MgGeO3 (P4mm), lattice parameters set to MgTiO3 values | DFT-LDA | computed lowest direct band-gap energy E_dir 0.795 eV; vs experiment: unstrained MgGeO3 (Pbca): optical gap = 5.68 eV (polycrystal, 295 K, diffuse reflectance)
intermetallic TaAgCu (P4/nmm), -1.5% strain along [100], no Poisson relaxation | PET-OMat-S (machine-learned potential) | total energy per atom referenced to zero strain 2.424 meV atom⁻¹ | uniaxial tensile stress (negative in compression) -3.314 GPa
intermetallic MnFe4Pd2Ni (P4/mmm), +2.4% strain along [100], no Poisson relaxation | PET-OMat-S (machine-learned potential) | total energy per atom referenced to zero strain 7.122 meV atom⁻¹ | uniaxial tensile stress (negative in compression) 7.297 GPa
intermetallic Pt4Cu3 (R3), -1% uniaxial strain parallel to [1-100] | MEAM (force field) | total energy per atom referenced to zero strain 0.627 meV atom⁻¹ | uniaxial tensile stress (negative in compression) -1.464 GPa